With PET-OMAD-S (machine-learned potential), we obtain for Cd$_3$SnS$_3$Te (space group R3m) (on the lattice of Cd3ZnS3Te) (remark: without LO-TO splitting) a highest optical phonon frequency at Γ of 278 cm⁻¹. Calculations on Pb3SeO4I2 (space group Amm2) with PBEsol (remark: without LO-TO splitting) yield a highest optical phonon frequency at Γ of 568 cm⁻¹. Calculations on Pt$_2$NiGa (space group P4/mmm) with r²SCAN (remark: without LO-TO splitting) yield a highest optical phonon frequency at Γ of 228 cm⁻¹. Calculations on MgHfF$_6$ (space group C2/m) with r²SCAN (remark: without LO-TO splitting) yield a highest optical phonon frequency at Γ of 668 cm⁻¹. With PBEsol, we obtain for Au$_4$SiP (space group R$\bar{3}$m) (remark: without LO-TO splitting) a highest optical phonon frequency at Γ of 284 cm⁻¹. Calculations on Hg$_2$Zn (space group P$\bar{3}$m1) with HSE06 (remark: without LO-TO splitting) yield a highest optical phonon frequency at Γ of 142 cm⁻¹. With HSE06, we obtain for CaMnSi$_2$O$_6$ (space group R$\bar{3}$) (-3% uniaxial strain along [11-20], other dimensions held) (remark: without LO-TO splitting) a highest optical phonon frequency at Γ of 1113 cm⁻¹. With r²SCAN, we obtain for ZrTiO$_4$ (space group Pmc2$_1$) (remark: without LO-TO splitting) a highest optical phonon frequency at Γ of 979 cm⁻¹. In experiments on ZrTiO4 (alloy, Pbcn), the highest zone-centre phonon is 799 cm⁻¹ (Raman spectroscopy).